DFT results

compound & space group & system & lab value & theory & net magnetic moment [μB/atom] \\
\hline
antiperovskite GaFe$_{3}$N & - & spins alternating (111) planes & - & revPBE & 0.0 \\
rhombohedral Mn$_{4}$CdS$_{5}$ & No. 166 & -0.75% biaxial strain in the (0001) plane & - & GGA-PBEsol & 1.7 \\
2H-AgNiO2 & P63/mmc & - & - & r²SCAN & 0.2 \\
tetragonal VZrSe$_{4}$ & No. 123 & - & - & r²SCAN & 0.3 \\
GdRh3B & Pm-3m & -3.6% uniaxial strain along [001] & unstrained GdRh3B (cubic perovskite, Pm-3m): saturation moment per atom 1.384 μB (powder, in a saturating field, SQUID magnetometry) & r²SCAN & 1.3 \\
VO$_{2}$(R) & - & - & - & GGA-PBEsol & 0.3 \\
Ba3VF10 & Cmcm & - & - & PBE+U & 0.1 \\
rhombohedral SbFe$_{3}$O$_{6}$ & No. 146 & - & - & GGA-PBEsol & 0.4 \\